When Be<sub>3</sub>AlAsTe<sub>3</sub> in P3m1, no. 156 is calculated with hybrid DFT (HSE06), the theoretical minimum direct band gap is 2.78 eV.

We ran DFT (r2SCAN) on full-Heusler Co<sub>2</sub>TiSi (elements: metals) and found that its energy cost of the most favourable interchange of two atoms of different species is 2.72 eV.

We ran DFT (r2SCAN) on MnTiN<sub>2</sub> in I4<sub>1</sub>/amd, no. 141 and found that its volume is 9.6 A^3/atom.

When V<sub>4</sub>Au<sub>2</sub>C<sub>3</sub> in P-3m1, no. 164 is calculated with DFT (r2SCAN), the shear modulus of elasticity is 93 GPa and the Young's modulus E is 245 GPa.

We ran DFT (r2SCAN) on W<sub>2</sub>As<sub>3</sub> in C2/m, no. 12 and found that its bulk elastic modulus is 144 GPa.

We ran HSE06+D3 on ScAlTeS<sub>2</sub> in C2/m, no. 12 and found that its heat of formation is -1.41 eV atom⁻¹.

We ran DFT-PBEsol on tantalum monoxide (TaO) in Pm-3m, no. 221 and found that its bulk elastic modulus is 284 GPa.

We ran DFT (r2SCAN) on lanthana (La<sub>2</sub>O<sub>3</sub>) in R-3m, no. 166 and found that its density is 6.59 g/cm³, its signed distance to the hull of all other phases (positive above) is 35 meV atom⁻¹ and its cohesive energy is 6.92 eV atom⁻¹. When La2O3 (P-3m1) is measured, the cohesive energy is 7.0141 eV per atom (0 K). When La2O3 (hexagonal, P-3m1) is measured, the density is 6.48 g/cm³ (X-ray cell dimensions).

When the (11-22) BaAlGe surface in P-6m2, no. 187 is calculated with DFT (r2SCAN), the surface energy is 0.68 J m⁻².

We ran DFT (r2SCAN) on Ag<sub>8</sub>Ir<sub>8</sub>O<sub>27</sub> in R3m, no. 160 and found that its density is 9.19 g/cm³, its signed distance to the hull of all other phases (positive above) is 34 meV atom⁻¹, its cohesive energy is 4.23 eV atom⁻¹ and its electronic density of states at the Fermi level N(E<sub>F</sub>) is 0.62 per eV per atom.

When ordered Ga<sub>0.5</sub>Al<sub>0.5</sub>Te in R3m, no. 160 is calculated with DFT (r2SCAN), the heat of formation is -0.47 eV atom⁻¹.

When TlGd<sub>4</sub>Al<sub>3</sub>Ta<sub>2</sub>O<sub>16</sub> in C2/c, no. 15 is calculated with r²SCAN+rVV10, the volume is 11.9 A^3/atom.

When the (21-30) Lu<sub>3</sub>Y<sub>3</sub>MoAs<sub>2</sub> surface in P-62m, no. 189 is calculated with DFT-PBEsol, the surface energy is 1.08 J m⁻².

When the (11-20) Nb<sub>2</sub>Ru<sub>3</sub>Ge<sub>2</sub> surface in R3m, no. 160 is calculated with DFT (r2SCAN), the surface energy is 2.22 J m⁻².

We ran r²SCAN+rVV10 on ordered WTe<sub>1.5</sub>Se<sub>0.5</sub> in Pmn2<sub>1</sub>, no. 31 and found that its magnetization M is 0.00 μ_B/atom.

When the He<sub>i</sub> defect in Sc<sub>2</sub>Os in I4/mmm, no. 139 is calculated with DFT (r2SCAN), the binding energy of a single interstitial He atom is -1.46 eV, the ΔV<sub>rel</sub>(He_i) is 5.1 Å^3 and the net cell magnetic moment change ΔM for one added He atom is 0.00 μ_B.

We ran DFT (r2SCAN) on calcium thorium phosphate (CaTh(PO<sub>4</sub>)<sub>2</sub>) in Pc, no. 7 and found that its magnetization M is 0.00 μ_B/atom.

We ran DFT (r2SCAN) on Mn<sub>5</sub>Rh<sub>4</sub>Au<sub>4</sub>Sn in P4/nmm, no. 129 and found that its theoretical E<sub>gap</sub> is 0.00 eV.

When Ba2Gd2W6Si6C3I in P4/mmm is calculated with DFT (r2SCAN) (remark: the magnetic order is undecided), the highest magnetic moment on any atom is 6.96 μ_B, the saturation magnetic polarisation J<sub>s</sub> is 0.41 T, the magnitude of the spin polarization at the Fermi level is 0.00 % and the energy of the lowest non-ferromagnetic order relative to the ferromagnetic state is 0.0 meV per magnetic atom.

We ran DFT (r2SCAN) on CoAl<sub>3</sub>O<sub>6</sub> in R3, no. 146 (spin-unpolarized) and found that its volume is 8.5 A^3/atom.

We ran DFT (r2SCAN) on Ta3NbAs4 in Pmm2 and found that its magnetization M is 0.00 μ_B/atom.

We ran DFT (r2SCAN) on filled skutterudite Fe$_{4}$TbP$_{12}$ and found that its bulk elastic modulus is 167 GPa.

When NiTi<sub>3</sub>S<sub>6</sub> in R3m, no. 160 is calculated with DFT-PBEsol, the volume is 17.2 A^3/atom. When NiTi3S6 (R-3) is measured, the volume is 16.95 Å³/atom (diffraction).

We ran r²SCAN+rVV10 on the (011) surface of BaAl2Te4 in Cccm and found that its E<sub>vac</sub> − E<sub>VBM</sub> is 5.77 eV.